Computed values

Task: estimate the DFT (PBEsol) result for BaPb3 (R-3m).
Answer: lattice constant a 7.277 Å, lattice constant c 25.48 Å, density 9.708 g/cm³, mean distance to the nearest neighbour 3.362 Å and shortest distance between two atoms 3.201 Å
When it is measured, a = 7.287, c = 25.77 Å (hR9) and the density is 9.62 g/cm³ (Mg3In type, single crystal, X-ray density, single-crystal X-ray diffraction).

Task: estimate the DFT (PBEsol) result for bcc Fe (Im-3m).
Answer: lattice constant a 2.800 Å, density 8.453 g/cm³, mean distance to the nearest neighbour 2.424 Å and shortest distance between two atoms 2.424 Å
Experiment gives it a = 2.866 Å (bcc, powder XRD) and a density of 7.874 g/cm³ (at STP).

Task: estimate the r2SCAN meta-GGA result for zirconium incorporated on the tantalum sublattice (next to 7 Ge and 3 Si) in Ge5SiTa3 (C2) (substituted fraction x = 1/9).
Answer: lattice constant a 4.966 Å, lattice constant b 8.582 Å, lattice constant c 6.744 Å, mean distance from the doped site to its 10 nearest neighbours 2.817 Å and change in volume per atom 1.220 %

Q: What does DFT (PBEsol) give for tantalum incorporated on the zirconium sublattice in CoNiSi2Zr (I-4m2) (substituted fraction x = 1/5)?
A: The lattice constant a is 3.673 Å, the lattice constant c is 9.726 Å, the mean distance from the doped site to its 16 nearest neighbours is 2.936 Å and the change in volume per atom is -1.373 %.

Q: What does DFT (PBEsol) give for Mg substituting for Li (site 2 of 2) in Li2MnFeO4 (Pmm2) (12.5% Mg)?
A: The lattice constant a is 2.838 Å, the lattice constant b is 4.163 Å, the lattice constant c is 5.828 Å, the mean distance from the doped site to its 6 nearest neighbours is 2.046 Å and the change in volume per atom is 5.480 %.

Task: estimate the r2SCAN meta-GGA result for cubic Laves phase Al2Sc.
Answer: lattice constant a 7.557 Å
Measurements on it find a = 7.58 Å (powder XRD).

Q: What does DFT (PBE) give for AgBeP (P4/nmm)?
A: The lattice constant a is 3.706 Å, the lattice constant c is 6.429 Å, the density is 5.560 g/cm³, the mean distance to the nearest neighbour is 2.349 Å and the mean distance from Ag to its 9 nearest neighbours is 2.882 Å.

Q: What does DFT-LDA give for antimony incorporated on the tin sublattice in GeO8SiSn2 (C2/m) (substituted fraction x = 1/6)?
A: The lattice constant a is 9.030 Å, the lattice constant b is 6.015 Å, the lattice constant c is 4.537 Å, the mean distance from the doped site to its 6 nearest neighbours is 2.021 Å and the change in volume per atom is 1.315 %.

Q: What does DFT (PBEsol) give for a film, in (001) orientation, of CaMoO4 (thickness t ≈ 8 Å)?
A: The lattice constant a is 5.210 Å, the mean distance to the nearest neighbour is 1.872 Å and the height between the outermost atoms is 7.480 Å.

Q: What does r2SCAN meta-GGA give for CNZr2 (P4/mmm)?
A: The lattice constant a is 3.289 Å and the lattice constant c is 4.642 Å.

Q: What does DFT (PBE) give for a film, in (110) orientation, of F6K2Si (thickness t ≈ 12 Å)?
A: The lattice constant a is 5.841 Å, the lattice constant b is 8.261 Å, the mean distance to the nearest neighbour is 1.971 Å and the height between the outermost atoms is 11.01 Å.

Task: estimate the DFT (PBEsol) result for phosphorus incorporated on the oxygen sublattice (next to 2 Zr) in O4TiZr (Pmc2_1) (12.5% P-doped).
Answer: lattice constant a 3.740 Å, lattice constant b 9.867 Å, lattice constant c 5.599 Å, mean distance from the doped site to its 2 nearest neighbours 2.626 Å and change in volume per atom -6.646 %

Q: What does r2SCAN meta-GGA give for CCaN2 (R-3m)?
A: The lattice constant a is 3.688 Å, the lattice constant c is 14.83 Å, the density is 2.284 g/cm³, the mean distance to the nearest neighbour is 1.539 Å and the shortest distance between two atoms is 1.230 Å.
Experimentally, it has a = 3.67, c = 14.85 Å (CsCl2I type) and a density of 2.29 g/cm³ (trigonal, 293 K).

Q: What does DFT (PBEsol) give for niobium incorporated on the zirconium sublattice (site 2 of 2) in HfO8Zr3 (Amm2) (substituted fraction x = 1/6)?
A: The lattice constant a is 3.579 Å, the lattice constant b is 7.148 Å, the lattice constant c is 10.26 Å, the mean distance from the doped site to its 4 nearest neighbours is 1.997 Å and the change in volume per atom is -0.801 %.

Q: What does DFT (PBEsol) give for AsNb2P (Pc)?
A: The lattice constant a is 4.778 Å, the lattice constant b is 4.778 Å, the lattice constant c is 6.205 Å, the density is 7.410 g/cm³, the mean distance to the nearest neighbour is 2.545 Å and the β of the conventional cell is 112.6 °.

Task: estimate the DFT (PBEsol) result for Sb substituting for Ge in Li2CaGeSO3 (Cm) (1 in 4).
Answer: lattice constant a 6.965 Å, lattice constant b 7.065 Å, lattice constant c 5.333 Å, mean distance from the doped site to its 3 nearest neighbours 1.973 Å and change in volume per atom 3.475 %

Q: What does PBE+D3(BJ) give for HfPtSe3Te (P3m1)?
A: The lattice constant a is 3.791 Å and the lattice constant c is 11.40 Å.

Q: What does DFT (PBEsol) give for K4PdPt (R-3m)?
A: The lattice constant a is 5.350 Å, the lattice constant c is 26.21 Å, the density is 3.510 g/cm³, the mean distance to the nearest neighbour is 3.249 Å and the shortest distance between two atoms is 3.227 Å.

Q: What does DFT (PBEsol) give for bismuth incorporated on the germanium sublattice in Ge3N8Si3 (P-6) (substituted fraction x = 1/6)?
A: The lattice constant a is 7.936 Å, the lattice constant c is 3.040 Å, the mean distance from the doped site to its 4 nearest neighbours is 2.135 Å and the change in volume per atom is 4.110 %.

Q: What does DFT (PBE) give for Al2As3Ga4P3 (Cm)?
A: The lattice constant a is 6.863 Å, the lattice constant b is 11.89 Å and the lattice constant c is 6.530 Å.

Task: estimate the DFT (PBEsol) result for wurtzite MgO (P6_3mc).
Answer: lattice constant a 3.301 Å and lattice constant c 5.016 Å

Q: What does DFT (PBEsol) give for Cd substituting for Zn (next to 3 S and 1 Se) in Zn2SSe (R3m) (1 in 14)?
A: The lattice constant a is 3.911 Å, the lattice constant c is 19.16 Å, the mean distance from the doped site to its 4 nearest neighbours is 2.545 Å and the change in volume per atom is 1.741 %.

Task: estimate the DFT (PBEsol) result for Sn2GeSeTe2 (P3m1).
Answer: lattice constant a 4.260 Å and lattice constant c 10.66 Å

Task: estimate the PBE+D3(BJ) result for GaO3Sc (P3m1).
Answer: lattice constant a 3.199 Å, lattice constant c 6.691 Å, density 4.556 g/cm³, mean distance to the nearest neighbour 1.926 Å and mean spacing of the layers 6.691 Å